Q: What does LDA (VWN) give for strontium tin sulfide (SrSnS2) [P4/mmm, no. 123] (remark: doubtful: the gap is so narrow that the bands may be crossed or inverted)?
A: The theoretical minimum vertical band gap is 0.034 eV.

Q: What does HSEsol give for cesium potassium sulfide (CsKS2) [Imm2, no. 44] (at the lattice parameters of CsRbS2)?
A: The theoretical minimum vertical band gap is 2.922 eV.

Task: estimate the TM result for hafnium tin oxide (HfSn3O8) [Pmmm, no. 47].
Answer: theoretical minimum vertical band gap 1.914 eV

Task: estimate the HSE06 hybrid DFT result for 3R-AlCuO2 (+1% biaxial strain parallel to (10-10)).
Answer: theoretical minimum vertical band gap 4.009 eV

Q: What does r2SCAN50 give for CdS2Se3Sn4 [R3m, no. 160]?
A: The theoretical minimum vertical band gap is 3.417 eV.

Q: What does DFT-LDA give for PS2ScSe2 [C2, no. 5]?
A: The theoretical minimum vertical band gap is 0.782 eV.

Task: estimate the HSE06 hybrid DFT result for CsGaHP [P3m1, no. 156].
Answer: theoretical minimum vertical band gap 2.329 eV

Q: What does r2SCAN+D3(BJ)-ATM give for chalcopyrite AgGaSe2?
A: The theoretical minimum vertical band gap is 0.876 eV.
Experimentally, AgGaSe2 (I-42d) has a band gap of 1.8 eV (chalcopyrite, 298 K, direct).

Task: estimate the SCAN result for KLiSTe4 [I-4, no. 82].
Answer: theoretical minimum vertical band gap 0.326 eV

Task: estimate the GW (G0W0@r2SCAN) result for rock-salt MgTe (P = 2 GPa).
Answer: theoretical minimum vertical band gap 3.576 eV
When MgTe (F-43m) at ambient pressure is measured, the band gap is 3.5 eV (quoted in the Experimental column of Table 1).

Q: What does HSE06 hybrid DFT give for Sr2GeO4 [Ama2] (-3% biaxial strain in the (010) plane)?
A: The theoretical minimum vertical band gap is 4.907 eV.

Task: estimate the HSE06+D3(BJ) result for InGa5Te3Se3 [Cm] (+2% uniaxial strain along [010], other dimensions held).
Answer: theoretical minimum vertical band gap 1.485 eV, strain energy E_s 2.929 meV per atom and uniaxial stress (+ tensile, − compressive) 1.715 GPa

Task: estimate the HSE06 hybrid DFT result for barium hafnium nitride (BaHfN2) [P4/nmm, no. 129] (remark: doubtful: the pseudopotential, basis or grid may have caused an error).
Answer: theoretical minimum vertical band gap 2.025 eV
As measured, BaHfN2 (P4/nmm) has a smallest direct gap of 2.18 eV (298 K, diffuse reflectance).

Q: What does r2SCAN+rVV10 give for O2Si [C2, no. 5] ((010) plane strained biaxially by -2.4%, remaining dimensions unchanged)?
A: The theoretical minimum vertical band gap is 6.288 eV.
When unstrained O2Si (P42/mnm) is measured, the optical gap is 8.75 eV (single crystal, 290 K, optical absorption threshold).

Q: What does HSE06 hybrid DFT give for indium gallium aluminum arsenide (InGa2Al3As6) [P3m1, no. 156] (+1.5% biaxial strain parallel to (0001))?
A: The theoretical minimum vertical band gap is 1.188 eV, the strain energy E_s is 5.273 meV per atom and the average in-plane normal stress (+ tensile, − compressive) is 2.308 GPa.

Q: What does WC give for LaCuOS [P4/nmm] (at 5 GPa)?
A: The theoretical minimum vertical band gap is 1.525 eV.
In experiments on LaCuOS (P4/nmm) at ambient pressure, the optical gap is 3.1 eV (reflectivity).

Q: What does TASK give for YSc2GaN4 [Pmmm]?
A: The theoretical minimum vertical band gap is 1.397 eV.

Task: estimate the HSEsol result for Hg4MgSTe4 [Imm2, no. 44].
Answer: theoretical minimum vertical band gap 0.204 eV

Q: What does LDA (VWN) give for trigonal Se (+3% [0001] uniaxial strain)?
A: The theoretical minimum vertical band gap is 0.550 eV.
When unstrained Se (P3221) is measured, the smallest direct gap is 1.95 eV (at an unstated temperature).

Q: What does LAK give for gallium aluminum nitride (GaAl3N4) [P-43m, no. 215] ((001) plane strained biaxially by +1.5%, remaining dimensions unchanged)?
A: The theoretical minimum vertical band gap is 4.115 eV.
Measurements on Al0.75Ga0.25N (alloy, wurtzite, P63mc) find a band gap of 5.25 eV (film, 300 K, deep-UV photoluminescence).

Q: What does HSE06 hybrid DFT give for GeMg2O4 [Fd-3m, no. 227] (+3.6% strain along [001], no Poisson relaxation)?
A: The theoretical minimum vertical band gap is 4.916 eV.
As measured, GeMg2O4 (spinel, Fd-3m) has an optical gap of 5.1 eV (film, spectroscopic ellipsometry).

Task: estimate the M06 result for K2Mg2PSb [P4mm, no. 99].
Answer: theoretical minimum vertical band gap 2.588 eV

Q: What does optB88-vdW give for zirconium titanium bromide (ZrTiBr8) [P2, no. 3]?
A: The theoretical minimum vertical band gap is 1.809 eV.

Q: What does HSE06 hybrid DFT give for rock-salt OZn (-0.75% biaxial strain parallel to (110))?
A: The theoretical minimum vertical band gap is 3.741 eV.
In experiments on unstrained OZn (wurtzite, P63mc), the band gap is 3.37 eV (bulk).